Crystal	Space group	System	Functional	Remark	Result	experiment
Ni	Fm3̄m, #225	nonmagnetic calculation	DFT (PBE)	-	lattice constant a 3.510 Å; density 9.014 g/cm³; mean distance to the nearest neighbour 2.482 Å	Ni (cubic, Fm-3m): density 8.9 g/cm³ (293 K); Ni (fcc, Fm-3m): a = 3.52 Å (298 K)
TiSi	Cmmm, #65	-	RPBE	-	lowest optical phonon at the zone centre (negative if imaginary) 122.9 cm⁻¹	-
Ta3Ni4	R-3	-	r2SCAN meta-GGA	-	density of states within about 0.4 eV of the Fermi level 0.904 states/eV per atom	-
hexagonal La₂O₃	P3̄m1, #164	ε_biax = -3% in the (0001) plane	r2SCAN meta-GGA	-	hole mass (harmonic mean over directions) 1.279 m_e	-
GaAl₄P₅	Imm2, #44	under uniaxial strain of +1% in the [010] direction, other dimensions fixed	PBE+D3(BJ)	-	computed smallest direct gap 1.599 eV	-
Sb₂Se₃	Pnma, #62	ε_biax = +0.75% in the (100) plane	PBE+D3(BJ)	-	lattice constant a 11.60 Å; lattice constant b 4.019 Å; lattice constant c 11.40 Å; density 6.007 g/cm³; mean distance to the nearest neighbour 2.690 Å; shortest distance from Se to its first shell of neighbours 2.637 Å	Sb2Se3 (Pnma): a = 11.68 Å (300 K, on the paper's own axes); unstrained Sb2Se3 (orthorhombic, Pnma): density 5.81 g/cm³
ScInN2	R-3m	at 4 GPa	HSEsol	-	computed smallest direct gap 3.627 eV	-
HfTi3O8	P2/m	-1% biaxial strain in the (001) plane	DFT (PBE)	-	hole mass (harmonic mean over directions) 2.563 m_e; energy relative to the unstrained cell 2.081 meV/atom; mean in-plane stress, positive in tension -2.994 GPa	-
InCuO	C2/c, #15	at 4 GPa	DFT (PBEsol)	-	density of states within about 0.4 eV of the Fermi level 0.203 states/eV per atom	-
CoFe2	Cmmm	on the lattice of CoAl2	DFT-LDA	-	magnetic moment 2.30 μB per atom	-
ScTaO₄	C2/c, #15	-	DFT (PBE)	-	formation energy -3.12 eV per atom	-
GaB3N4	Imm2	at 3 GPa	HSE06@PBE	-	computed smallest direct gap 3.517 eV	-
SnSiO₄	Cmmm, #65	ε_biax = +1% in the (001) plane	CHGNet 0.3.0 (machine-learned potential)	-	lowest optical phonon at the zone centre (negative if imaginary) 123.2 cm⁻¹	-
Ti₅Sn₃	P6₃/mcm, #193	ε_biax = +2.4% in the (0001) plane	DFT (PBE)	-	density of states within about 0.4 eV of the Fermi level 0.990 states/eV per atom; energy relative to the unstrained cell 16.91 meV/atom; mean in-plane stress, positive in tension 5.831 GPa	-
MnSnN2	C2/m	-	DFT (PBE)	-	volume 11.9 Å³ per atom	-
H₂Sb₂TiO₆	P3̄m1, #164	-	LDA+U	-	electron effective mass 0.52 electron masses	-
rock-salt SnAs	-	-	DFT (PBEsol)	-	mean Fermi velocity 14.31 10⁵ m/s	-
δ-TiN	-	-	r2SCAN meta-GGA	-	volume 9.5 Å³ per atom	volume 9.49 Å³/atom (diffraction)
Lu₂VAl₈	P4/mmm, #123	-	DFT (PBE)	-	magnetic moment 0.02 μB per atom	-
InGaAl₂N₄	Pm, #6	ε_biax = +2.4% in the (010) plane	DFT (PBEsol)	-	volume 12.3 Å³ per atom	-
rutile-type IrO₂	-	under uniaxial strain of -3% in the [110] direction, other dimensions fixed	r2SCAN meta-GGA	-	mean distance to the nearest neighbour 1.935 Å; shortest distance from Ir to its first shell of neighbours 1.909 Å; longest distance from Ir to its first shell of neighbours 1.992 Å	-
ThFe₄Al₈	I4/mmm, #139	+0.75% [110] uniaxial strain	DFT (PBEsol)	-	lattice constant a 8.734 Å; lattice constant c 4.983 Å; density 5.865 g/cm³; mean distance to the nearest neighbour 2.586 Å; shortest distance from Fe to its first shell of neighbours 2.491 Å; longest distance from Fe to its first shell of neighbours 2.658 Å	-
In2GaAl3N6	P31m	-	MACE-MPA-0+D3(BJ) (machine-learned potential)	without LO-TO splitting	highest zone-center phonon 728 cm⁻¹	-
Bi₂S₃	-	nanosheet, ε_biax = -1% in plane	GLLB-SC	-	computed band gap 2.33 eV	-